Computed values

Task: estimate the PBE+U result for monoclinic NiVF$_{5}$ (C2/c).
Answer: largest spin moment on one atom 1.920 μB

Q: What does PBE give for CeAu4Si2 (Cmmm)?
A: The largest spin moment on one atom is 0.634 μB.

Q: What does r²SCAN give for Li8VO6 (R-3)?
A: The largest spin moment on one atom is 1.014 μB.

Q: What does r2SCAN+rVV10 give for CoBr2 (P-3m1)?
A: The largest spin moment on one atom is 2.582 μB.
Experiment gives it an ordered moment of 2.8 μB (for Co, by neutron diffraction).

Q: What does r2SCAN+rVV10 give for cubic PtFe (Pm-3m) (remark: not the ground state)?
A: The largest spin moment on one atom is 3.273 μB.
In the lab, PtFe (CuAuI type, P4/mmm) shows an ordered moment of 2.8 μB (for Fe, 300 K, atomically ordered).

Task: estimate the TASK result for CuAlCr4S8 (F-43m) (at 9 GPa).
Answer: largest spin moment on one atom 2.993 μB
In experiments on CuAlCr4S8 (F-43m) at ambient pressure, the ordered moment is 2.2 μB (for Cr, 2 K, powder neutron diffraction).

Q: What does PBEsol give for 2H-BaMnO3 (P63/mmc) (at 3 GPa) (remark: not the ground state)?
A: The largest spin moment on one atom is 2.664 μB.
In the lab, BaMnO3 (P63/mmc) at ambient pressure shows an ordered moment of 1.31 μB (for Mn, 1.7 K, neutron powder diffraction).

Task: estimate the PBE0 result for ScBi2FeO6 (R3) (+1% biaxial strain in the (0001) plane).
Answer: largest spin moment on one atom 4.198 μB

Task: estimate the AM05+U result for MnSe (R-3m) (-1.5% biaxial strain in the (0001) plane).
Answer: largest spin moment on one atom 4.453 μB

Task: estimate the RPBE result for trigonal CdMn$_{3}$Te$_{4}$ (P-3m1) (under an applied pressure of 1.5 GPa).
Answer: largest spin moment on one atom 4.097 μB

Q: What does r²SCAN give for ilmenite-type MnSnO$_{3}$?
A: The largest spin moment on one atom is 4.550 μB.

Q: What does PBEsol give for monoclinic Co$_{2}$WMoO$_{8}$ (P2)?
A: The largest spin moment on one atom is 2.484 μB.

Task: estimate the r²SCAN result for TiMo2ReS8 (P3m1) (+3% biaxial strain in the (0001) plane).
Answer: largest spin moment on one atom 0.489 μB

Task: estimate the PBEsol result for a sheet of NiBrI.
Answer: largest spin moment on one atom 1.251 μB

Task: estimate the r²SCAN result for monoclinic TiVO$_{4}$ (Cm) ((010) plane strained biaxially by +2.4%).
Answer: largest spin moment on one atom 1.055 μB

Q: What does PBEsol give for CoRh2O4 (Fd-3m) (-2% biaxial strain in the (001) plane)?
A: The largest spin moment on one atom is 2.267 μB, the energy relative to the unstrained cell is 7.514 meV/atom and the mean in-plane stress, positive in tension is -5.433 GPa.
In experiments on CoRh2O4 (Fd-3m), the ordered moment is 3.11 μB (for Co, at 4 K, by neutron diffraction, on a powder).